Simulation summary

SnPtY (No. 187); r2SCAN; average volume per atom 22.1 Å3/atom
AlMn₂ThGe (No. 107); r2SCAN; average volume per atom 19.3 Å3/atom
Fe₂Sr₃O₅ (No. 71); r2SCAN+rVV10; average volume per atom 14.3 Å3/atom
simple cubic phosphorus; LDA; average volume per atom 14.1 Å3/atom; vs lab value: P (Cmce): volume = 19.03 Å³/atom (293 K, diffraction)
AlCoF₆ (No. 225), spin polarisation off; PBE; average volume per atom 12.4 Å3/atom
β-hafnium nitride chloride; PBE; average volume per atom 19.3 Å3/atom
TiNiLi₂O₄ (No. 119); r2SCAN; average volume per atom 8.6 Å3/atom
Na2Ni3O5 (C2/m); r2SCAN+U; average volume per atom 9.6 Å3/atom
Ga₃FeO₆ (No. 8); r2SCAN; average volume per atom 10.7 Å3/atom
phosphine (PH₃) (No. 62); r2SCAN+D4; average volume per atom 13.7 Å3/atom
Ce2Ni2Sn (Immm); PBE; average volume per atom 20.9 Å3/atom
VAg₂O₄ (No. 2); r2SCAN; average volume per atom 13.8 Å3/atom
LaLuF6 (C2); r2SCAN; average volume per atom 12.3 Å3/atom
ReNbO₆ (No. 75); r2SCAN+U; average volume per atom 13.9 Å3/atom
MgRbAs (No. 129); PBE; average volume per atom 29.5 Å3/atom
ordered K₀.₅Li₀.₅N (No. 131); PBE; average volume per atom 16.8 Å3/atom
AlGaLi₂O₄ (No. 12); r2SCAN; average volume per atom 8.4 Å3/atom
MnOHCl (No. 31); r2SCAN+U+rVV10; average volume per atom 13.2 Å3/atom
PmRbF₄ (No. 123); r2SCAN; average volume per atom 17.2 Å3/atom
RbNiMoCl6 (P2221); r2SCAN+U+rVV10; average volume per atom 27.7 Å3/atom
Ga₃Ba₂GeH₃ (No. 156); r2SCAN; average volume per atom 19.3 Å3/atom
Bi₂CdK (No. 139); r2SCAN; average volume per atom 35.6 Å3/atom
Mn₅Cl₆ (No. 162); r2SCAN; average volume per atom 34.1 Å3/atom
MnLi₂ClF₄ (No. 12); r2SCAN; average volume per atom 12.9 Å3/atom